Simulation summary

Crystal; Space group; Functional; Result; experiment
KBiGeTe3; P3m1; r2SCAN shifted to the HSE06 gap + spin-orbit coupling; "real part of the refractive index at 589 nm with the electric field perpendicular to c 5.41; refractive index along the c axis at 589 nm 5.59"; -
CaAg2Zn2; I4/mmm; r²SCAN; "bare intraband plasma frequency ħω_p 5.81 eV; smallest principal Drude plasma energy ħω_p 5.62 eV; lowest plasmon energy ħω_pl 8.38 eV; −ε′/ε″ (633 nm) 2.6; fraction of incident sunlight absorbed by an opaque specimen 16 %; daylight transmission at 10 nm thickness 40 %"; -
Y₂Zn₂Al; Immm, no. 71; r²SCAN; "EFG Vzz (Al) -0.42 ×10²¹ V/m²; EFG asymmetry (Al) 0.39; unsigned quadrupole coupling constant (QCC) of Al 1.50 MHz; highest Al NQR frequency 0.438 MHz"; -
LaPd₃Al₂; P6/mmm, no. 191; r²SCAN; "real part of the dielectric function at 633 nm -5.1; imaginary relative permittivity (2nk) at 633 nm 12"; -
K3YBi2S6; C2/m; r2SCAN+rVV10; "calculated minimum direct band gap 2.49 eV; calculated energy gap including spin-orbit interaction 1.88 eV"; -
Rb₂TiI₄F₂; C2/m, no. 12; r2SCAN+rVV10 shifted to the HSE06 gap; "refractive index at 589 nm in a direction 30° from the a axis 1.83; refractive index (589 nm, 43° from c) 2.72; refractive index along the b axis at 589 nm 3.42"; -
TiTaNb₃; C2/m, no. 12; r²SCAN; "bare intraband plasma frequency ħω_p 5.11 eV; smallest principal Drude plasma energy ħω_p 4.54 eV; lowest plasmon energy ħω_pl 10.29 eV; −ε′/ε″ (633 nm) 0.33; fraction of incident sunlight absorbed by an opaque specimen 31 %; daylight transmission at 10 nm thickness 28 %"; -
LiAc₂USe₆; R3, no. 146; r2SCAN+rVV10; "EFG Vzz (Li) 0.026 ×10²¹ V/m²; EFG asymmetry (Li) 0.00; unsigned quadrupole coupling constant (QCC) of Li 0.025 MHz; highest Li NQR frequency 0.013 MHz"; -
C₉H₁₁NO₄S; P2₁, no. 4; r2SCAN + spin-orbit coupling; r2SCAN Eg w/ SOC 4.35 eV; -
Rb₂CdTiS₄; Pmmn, no. 59; HSE06; calculated energy band gap 2.81 eV; -
BSeCl; C2/m, no. 12; r2SCAN+rVV10; "EFG Vzz (B) 2.35 ×10²¹ V/m²; EFG asymmetry (B) 0.10; unsigned quadrupole coupling constant (QCC) of B 2.31 MHz; highest B NQR frequency 1.16 MHz; EFG Vzz (Se) 23.9 ×10²¹ V/m²; EFG asymmetry (Se) 0.36"; -
Cs2CaPu3O12; P-1; r²SCAN; electron band mass 5.80 m_0; -
(C₄H₄N₂)(C₆H₂O₂F₄); P1̄, no. 2; r2SCAN+rVV10; mean atomic volume 10.0 A^3/atom; volume 10.81 Å³/atom (294 K, diffraction)
BiGaRh2S6; P21/m; r²SCAN; "average Bi Bader charge 1.32 e; average Ga Bader charge 1.29 e; average Rh Bader charge 0.62 e; average S Bader charge -0.64 e"; -
ScAgGa; Imm2, no. 44; r²SCAN; "interband ε2 at 0.5 eV 16; interband ε2 at 0.75 eV 34; interband ε2 at 1 eV 34; interband ε2 at 1.25 eV 38; interband ε2 at 1.5 eV 28; interband ε2 at 2 eV 15"; -
NaInAl2Br8; P-3m1; r2SCAN + spin-orbit coupling; "spin splitting of the valence band 0.00 meV; valence-band spin-splitting coefficient α 0.00 eV Å; energy separation of the spin-split conduction bands 0.00 meV; conduction-band spin-splitting coefficient α 0.00 eV Å"; -